r²SCAN run on full-Heusler SnPd2Sc finished: lattice constant a = 6.539 Å, density = 8.944 g/cm³, mean distance to the nearest neighbour = 2.832 Å, shortest distance from Sn to its first shell of neighbours = 2.832 Å, longest distance from Sn to its first shell of neighbours = 2.832 Å [measured: a = 6.503 Å (diffraction)]
GGA-PBEsol run on silver strontium oxide (Ag2SrO2) in C2/c (remark: doubtful) finished: lattice constant a = 8.006 Å, lattice constant b = 7.998 Å, lattice constant c = 6.473 Å, mean distance from Sr to its 4 nearest neighbours = 2.501 Å
r²SCAN run on PtSO4 (platinum(II) sulfate) in I-4 finished: lattice constant a = 6.001 Å, lattice constant c = 4.067 Å, density = 6.601 g/cm³, mean distance to the nearest neighbour = 1.573 Å
r²SCAN run on ordered Mg0.4Cd0.6Se0.4Te0.6 in Imm2 finished: lattice constant a = 4.493 Å, lattice constant b = 4.498 Å, lattice constant c = 31.53 Å, density = 4.830 g/cm³, mean distance to the nearest neighbour = 2.713 Å, shortest distance from Mg to its first shell of neighbours = 2.612 Å
r²SCAN run on YAl2 (yttrium dialuminide) in P6/mmm, -2% (0001) biaxial strain finished: lattice constant a = 4.424 Å, lattice constant c = 3.651 Å, density = 3.833 g/cm³, mean distance to the nearest neighbour = 2.749 Å, shortest distance from Y to its first shell of neighbours = 3.140 Å, longest distance from Y to its first shell of neighbours = 3.651 Å [measured: unstrained YAl2 (Fd-3m): density 3.933 g/cm³ (X-ray density)]
r²SCAN run on barium strontium niobium oxide (Ba3SrNb2O9) in P-3m1, -2.4% (0001) biaxial strain finished: lattice constant a = 5.814 Å, lattice constant c = 7.866 Å, density = 5.980 g/cm³, mean distance to the nearest neighbour = 2.161 Å, shortest distance from Nb to its first shell of neighbours = 1.889 Å, longest distance from Nb to its first shell of neighbours = 1.889 Å
r²SCAN run on scandium silver selenide (ScAgSe2) in R3m finished: lattice constant a = 3.925 Å, lattice constant c = 21.40 Å, density = 5.424 g/cm³, mean distance to the nearest neighbour = 2.631 Å [measured: ScAgSe2 (orthorhombic, AgErSe2 type, P212121): density 5.33 g/cm³ (X-ray density)]
r²SCAN run on Fe2P-type Pd2Ge, +2% (0001) biaxial strain finished: lattice constant a = 6.816 Å, lattice constant c = 3.379 Å, density = 10.46 g/cm³, mean distance to the nearest neighbour = 2.554 Å, shortest distance from Ge to its first shell of neighbours = 2.505 Å, longest distance from Ge to its first shell of neighbours = 2.702 Å [measured: unstrained Pd2Ge (Fe2P type, P-62m): a = 6.712, c = 3.408 Å, density 10.69 g/cm³ (X-ray density)]
r²SCAN run on hafnium tantalum gallium carbide (HfTaGaC) in P-3m1, -0.5% (11-20) biaxial strain finished: lattice constant a = 3.185 Å, lattice constant c = 13.64 Å, density = 12.18 g/cm³, mean distance to the nearest neighbour = 2.363 Å, shortest distance from Hf to its first shell of neighbours = 2.232 Å, longest distance from Hf to its first shell of neighbours = 2.239 Å
r²SCAN run on MoLi3O3F3 in R3, -2% (0001) biaxial strain finished: lattice constant a = 4.940 Å, lattice constant c = 14.01 Å, density = 3.731 g/cm³, mean distance to the nearest neighbour = 1.862 Å, shortest distance from F to its first shell of neighbours = 1.920 Å, longest distance from F to its first shell of neighbours = 2.128 Å
r²SCAN run on La4N2S3 in C2/c, -3% [010] uniaxial strain finished: lattice constant a = 13.07 Å, lattice constant b = 9.826 Å, lattice constant c = 6.642 Å, density = 5.293 g/cm³, mean distance to the nearest neighbour = 2.551 Å, shortest distance from N to its first shell of neighbours = 2.354 Å
r²SCAN run on rubidium scandium oxide (RbScO2) in P6_3/mmc finished: lattice constant a = 3.259 Å, lattice constant c = 12.80 Å, density = 4.578 g/cm³, mean distance to the nearest neighbour = 2.336 Å [measured: a = 3.25, c = 12.79 Å (β, X-ray diffraction)]
r²SCAN run on YSc2S3 in P-3m1 finished: lattice constant a = 3.757 Å, lattice constant c = 9.228 Å, density = 4.048 g/cm³, mean distance to the nearest neighbour = 2.637 Å
HSE run on calcium manganese chromium selenide (CaMnCr4Se8) in F-43m, -1% [111] uniaxial strain finished: lattice constant a = 10.88 Å, density = 4.822 g/cm³, mean distance to the nearest neighbour = 2.559 Å, shortest distance from Ca to its first shell of neighbours = 2.701 Å, longest distance from Ca to its first shell of neighbours = 2.705 Å, mean transverse strain = 0.325 %
r²SCAN run on Zn4AsPN6 in Cm finished: lattice constant a = 5.510 Å, lattice constant b = 9.457 Å, lattice constant c = 5.046 Å, density = 5.702 g/cm³, mean distance to the nearest neighbour = 1.795 Å, β of the conventional cell = 90.32 °
r²SCAN run on AlPd3 in R-3m finished: lattice constant a = 5.476 Å, lattice constant c = 6.705 Å, density = 9.908 g/cm³, mean distance to the nearest neighbour = 2.737 Å, mean distance from Al to its 12 nearest neighbours = 2.738 Å
r²SCAN run on CaAl4 in I4/mmm finished: lattice constant a = 4.331 Å, lattice constant c = 11.20 Å, density = 2.340 g/cm³, mean distance to the nearest neighbour = 2.742 Å [measured: a = 4.353, c = 11.07 Å (D1_3); CaAl4 (phase not stated): density 2.33 g/cm³ (X-ray density)]
r²SCAN run on L12 titanium trialuminide in Pm-3m finished: lattice constant a = 3.954 Å, density = 3.459 g/cm³, mean distance to the nearest neighbour = 2.796 Å, mean distance from Ti to its 12 nearest neighbours = 2.796 Å [measured: a = 4.001 Å (metastable L1_2, AuCu3 type, made by mechanical alloying); TiAl3 (I4/mmm): density 3.36 g/cm³]
r2SCAN+D3(BJ) run on VCu2TeS3 in Cm, +0.75% (001) biaxial strain finished: lattice constant a = 7.592 Å, lattice constant b = 7.908 Å, lattice constant c = 5.122 Å, density = 4.353 g/cm³, mean distance to the nearest neighbour = 2.244 Å, shortest distance from Te to its first shell of neighbours = 2.543 Å
r²SCAN run on CdZrF6 (cadmium hexafluorozirconate) in Fm-3m, under an applied pressure of 16 GPa finished: lattice constant a = 8.061 Å, density = 4.028 g/cm³, mean distance to the nearest neighbour = 1.967 Å, mean distance from the Zr site to its 6 nearest neighbours = 1.951 Å
GGA-PBEsol run on Zn6Se2TeS3 in P1 finished: lattice constant a = 6.809 Å, lattice constant b = 6.816 Å, lattice constant c = 6.818 Å, density = 4.971 g/cm³, mean distance to the nearest neighbour = 2.364 Å
r²SCAN run on ScRhZn4 intermetallic in F-43m finished: lattice constant a = 7.007 Å, density = 7.903 g/cm³, mean distance to the nearest neighbour = 2.610 Å, shortest distance from Sc to its first shell of neighbours = 2.907 Å, longest distance from Sc to its first shell of neighbours = 3.034 Å
r²SCAN run on Ta3AlC2 in P63/mmc finished: lattice constant a = 3.087 Å, lattice constant c = 19.20 Å, density = 12.45 g/cm³, mean distance to the nearest neighbour = 2.301 Å, shortest distance from C to its first shell of neighbours = 2.187 Å, longest distance from C to its first shell of neighbours = 2.212 Å [measured: a = 3.1, c = 19.2 Å (293 K, diffraction), density 12.2 g/cm³ (theoretical density from lattice parameters)]
r²SCAN run on yttrium nickel mercury germanide (YNiHgGe2) in I-4m2 finished: lattice constant a = 4.138 Å, lattice constant c = 10.86 Å, density = 8.816 g/cm³, mean distance to the nearest neighbour = 2.625 Å, shortest distance from Hg to its first shell of neighbours = 2.557 Å, longest distance from Hg to its first shell of neighbours = 2.557 Å
r²SCAN run on Sc2MgGeO6 in P-3m1, +1.6% (0001) biaxial strain finished: lattice constant a = 3.262 Å, lattice constant c = 12.95 Å, density = 3.937 g/cm³, mean distance to the nearest neighbour = 1.980 Å, shortest distance from O to its first shell of neighbours = 1.887 Å, longest distance from O to its first shell of neighbours = 2.049 Å
r²SCAN run on CaAuInGa in C2/m, at 3 GPa finished: lattice constant a = 10.39 Å, lattice constant b = 4.479 Å, lattice constant c = 7.132 Å, density = 8.438 g/cm³, mean distance to the nearest neighbour = 2.777 Å, shortest distance from Ga to its first shell of neighbours = 2.634 Å
r²SCAN run on potassium hafnium hydride (K2HfH6) in P-62m, +0.5% (0001) biaxial strain finished: lattice constant a = 6.349 Å, lattice constant c = 3.254 Å, density = 3.840 g/cm³, mean distance to the nearest neighbour = 2.142 Å, shortest distance from K to its first shell of neighbours = 2.658 Å, longest distance from K to its first shell of neighbours = 2.739 Å
r²SCAN run on TiPdAl intermetallic in P6_3/mmc, -1% (0001) biaxial strain finished: lattice constant a = 4.409 Å, lattice constant c = 5.382 Å, density = 6.645 g/cm³, mean distance to the nearest neighbour = 2.594 Å, shortest distance from Pd to its first shell of neighbours = 2.545 Å, longest distance from Pd to its first shell of neighbours = 2.879 Å
r²SCAN run on Zn2Cu intermetallic in P4/nmm, -2.4% (001) biaxial strain finished: lattice constant a = 2.742 Å, lattice constant c = 10.46 Å, density = 8.205 g/cm³, mean distance to the nearest neighbour = 2.574 Å, shortest distance from Cu to its first shell of neighbours = 2.496 Å, longest distance from Cu to its first shell of neighbours = 2.742 Å [measured: unstrained Zn2Cu (danbaite, cubic): density 7.36 g/cm³ (calculated from cell, X-ray)]
r²SCAN run on YPd intermetallic in Cmcm, +2.4% [010] uniaxial strain finished: lattice constant a = 3.717 Å, lattice constant b = 10.71 Å, lattice constant c = 4.510 Å, density = 7.226 g/cm³, mean distance to the nearest neighbour = 2.939 Å, shortest distance from Pd to its first shell of neighbours = 2.904 Å
r²SCAN run on ScZrW4 intermetallic in F-43m, -1.5% (111) biaxial strain finished: lattice constant a = 7.572 Å, density = 13.34 g/cm³, mean distance to the nearest neighbour = 2.810 Å, shortest distance from W to its first shell of neighbours = 2.647 Å, longest distance from W to its first shell of neighbours = 2.708 Å, strain normal to the (111) plane = 1.319 %
r²SCAN run on ZrHf2CN2 in P3m1, +3% [11-20] uniaxial strain finished: lattice constant a = 3.259 Å, lattice constant c = 7.889 Å, density = 10.98 g/cm³, mean distance to the nearest neighbour = 2.250 Å, shortest distance from Zr to its first shell of neighbours = 2.301 Å, longest distance from Zr to its first shell of neighbours = 2.399 Å